Simulation summary

Ba2LaTaO6 in R-3 by HSE -> theoretical direct band gap 5.30 eV, ρ_calc 7.12 g/cc, decomposition energy ΔE_d (compound minus competing phases) -13 meV per atom
RbKCaAuBi in P4/nmm by r²SCAN -> theoretical direct band gap 1.47 eV
TlGaSe2 (thallium gallium diselenide) in I4/mcm by HSE -> theoretical direct band gap 0.93 eV
Ce2AsON in P3m1 by HSE -> theoretical direct band gap 1.07 eV
RbBr2Cl in R3m by HSE -> theoretical direct band gap 3.50 eV
K6Au2SiO4 in F-43m by HSE -> theoretical direct band gap 2.62 eV
PbCO3 in R-3c by HSE -> theoretical direct band gap 5.00 eV, ρ_calc 5.90 g/cc, decomposition energy ΔE_d (compound minus competing phases) 15 meV per atom [lab value: PbCO3 (Pnma): band gap = 4.4 eV; PbCO3 (cerussite, Pnma): density = 6.6 g/cm³ (average for mineral)]
NaSbS2 (sodium antimony disulfide) in Pc by HSE -> theoretical direct band gap 1.56 eV, ρ_calc 3.43 g/cc [lab value: NaSbS2 (alloy, Fm-3m): smallest direct gap = 2.0 eV (film, optical absorption); NaSbS2 (β, NaCl type, high-temperature modification, Fm-3m): density = 3.6 g/cm³ (X-ray density)]
Zn2GeO4 (zinc germanate) in I-42d by HSE -> theoretical direct band gap 3.89 eV [lab value: Zn2GeO4 (R-3): band gap = 4.9 eV (300 K)]
CuBe2BS4 in Pna21 by HSE -> theoretical direct band gap 3.28 eV, ρ_calc 3.19 g/cc, decomposition energy ΔE_d (compound minus competing phases) 36 meV per atom
Ag2TeBr6 in C2/m by HSE -> theoretical direct band gap 2.74 eV
cubic sodium magnesium fluoride by HSE -> theoretical direct band gap 8.87 eV